{"compound": "monoclinic ordered WS₁.₅Se₀.₅", "space_group": "No. 8", "method": "PBE+D3(BJ)", "minimum first-shell distance around Se [Å]": 2.531, "longest Se–neighbour distance in the first coordination sphere [Å]": 2.538}
{"compound": "hexagonal SbIn₂Bi₃", "space_group": "No. 187", "method": "PET-OMAD-S (machine-learned potential)", "polycrystalline shear modulus in the Voigt-Reuss-Hill approximation [GPa]": 5.80, "VRH-averaged elastic modulus E [GPa]": 16.64, "c11 [GPa]": 41.48, "c12 [GPa]": 40.28, "c13 [GPa]": 42.70, "c33 [GPa]": 70.39}
{"compound": "omega-Ta", "space_group": "P6/mmm", "method": "PBE", "electronic DOS in a window of about ±0.2 eV centered on the Fermi energy [states/eV per atom]": 1.101, "mean carrier speed at the Fermi energy [10⁵ m/s]": 4.310, "E − E_bcc [meV atom⁻¹]": 227.4}
{"compound": "L12 PtNi3", "space_group": "Pm-3m", "method": "rSCAN", "total magnetic moment per atom [μ_B/atom]": 0.71, "experiment": "saturation moment per atom = 0.38 μB (Cu3Au type (L1_2), ordered, annealed, ordered; extrapolated to 0 K)"}
{"compound": "orthorhombic CsInSe", "space_group": "No. 63", "method": "PBEsol", "remark": "doubtful: it relaxed to a cell whose proportions differ from the given one's by over 8%; without LO-TO splitting", "highest optical phonon frequency at Γ [1/cm]": 128}
{"compound": "tetragonal ordered Hf₀.₄Zr₀.₆O₂", "space_group": "No. 139", "system": "biaxially strained by +1% in the (001) plane", "method": "PBE", "atomic volume [Å3/atom]": 11.2}
{"compound": "trigonal ordered W₀.₂₅Mo₀.₇₅SSe", "space_group": "No. 156", "system": "biaxially strained by -2% in the (0001) plane", "method": "PBE+D3(BJ)", "atomic volume [Å3/atom]": 17.9}
{"compound": "monoclinic ordered Sn₀.₅Si₄.₅C", "space_group": "No. 8", "system": "uniaxial ε_[010] = -3%, ε_⊥ = 0", "method": "LDA", "remark": "doubtful", "E_strain [meV atom⁻¹]": 9.051}
{"compound": "monoclinic silicon(IV) oxide", "space_group": "No. 15", "method": "rigid-ion Morse (force field)", "remark": "doubtful: it relaxed to a cell whose proportions differ from the given one's by over 8%", "atomic volume [Å3/atom]": 13.3, "experiment": "volume = 17.22 Å³/atom (diffraction)"}
{"compound": "WZ gallium monoarsenide", "method": "GFN1-xTB (tight binding)", "softest optical mode frequency at q = 0 (negative if unstable) [1/cm]": 47.03}
{"compound": "rhombohedral calcium nitride chloride", "space_group": "No. 166", "system": "[0001] axis strained uniaxially by -1%", "method": "PBE", "calculated E_g (direct) [eV]": 2.295}
{"compound": "tetragonal Ba₃MgP₂O", "space_group": "No. 123", "method": "PBE", "conduction-band effective mass [mₑ]": 0.21}
{"compound": "orthorhombic GeSi₂O₆", "space_group": "No. 21", "system": "[001] axis strained uniaxially by -0.8%", "method": "PET-OMat-S (machine-learned potential)", "E_strain [meV atom⁻¹]": 0.221, "tension-positive uniaxial stress [GPa]": -0.614}
{"compound": "orthorhombic ordered In₀.₈Al₀.₂P₀.₈As₀.₂", "space_group": "No. 44", "method": "rev-vdW-DF2", "atomic volume [Å3/atom]": 25.8}
{"compound": "cubic lutetium hexaboride", "space_group": "No. 221", "method": "r2SCAN", "atomic volume [Å3/atom]": 9.6}
{"compound": "tetragonal Sr₂TiSnO₆", "space_group": "No. 123", "system": "in the Ba₂TiSnO₆ lattice", "method": "PBE", "average nearest-neighbor distance ⟨d_NN⟩ [Å]": 2.181, "average distance from the Sr site to its 12 nearest neighbors [Å]": 2.899}
{"compound": "CdCl2-type anhydrous magnesium chloride", "method": "PBE+D3(BJ)", "a-axis lattice constant [Å]": 3.617, "unit-cell edge length c [Å]": 17.57, "theoretical density [g/cc]": 2.382, "average nearest-neighbor distance ⟨d_NN⟩ [Å]": 2.501, "minimum first-shell distance around Mg [Å]": 2.501, "longest Mg–neighbour distance in the first coordination sphere [Å]": 2.501, "experiment": "a = 3.632, c = 17.795 Å (chloromagnesite, 298 K, X-ray diffraction), density = 2.3 g/cm³ (298 K)"}
{"compound": "tetragonal dibismuth tetroxide", "space_group": "No. 136", "method": "rev-vdW-DF2", "electronic DOS in a window of about ±0.2 eV centered on the Fermi energy [states/eV per atom]": 0.402}
{"compound": "gamma''-iron mononitride", "system": "biaxially strained by -2.4% in the (001) plane", "method": "PET-MAD-S 1.6 (machine-learned potential)", "softest optical mode frequency at q = 0 (negative if unstable) [1/cm]": 675.1}
{"compound": "monoclinic WCrB₈", "space_group": "No. 12", "method": "MACE-MPA-0 (machine-learned potential)", "heat of formation [eV/atom]": -0.18}
{"compound": "hexagonal copper monoxide", "space_group": "No. 194", "method": "PBE+D3(BJ)", "a-axis lattice constant [Å]": 3.205, "theoretical density [g/cc]": 5.242, "average nearest-neighbor distance ⟨d_NN⟩ [Å]": 1.851, "minimum first-shell distance around O [Å]": 1.850, "longest O–neighbour distance in the first coordination sphere [Å]": 1.851, "experiment": "CuO (tenorite, C2/c): density = 6.515 g/cm³ (X-ray density from cell volume, diffraction)"}
{"compound": "hexagonal TiMo₂ReTe₈", "space_group": "No. 187", "system": "pressurized to 3 GPa", "method": "LDA", "electronic DOS in a window of about ±0.4 eV centered on the Fermi energy [states/eV per atom]": 0.456}
{"compound": "tetragonal NiSn₃P₄", "space_group": "No. 121", "system": "pressurized to 4 GPa", "method": "PBE", "remark": "doubtful", "electronic DOS in a window of about ±0.2 eV centered on the Fermi energy [states/eV per atom]": 0.066}
{"compound": "monoclinic Al₄N₃P", "space_group": "No. 6", "method": "HSE06@PBE", "calculated E_g (direct) [eV]": 1.380}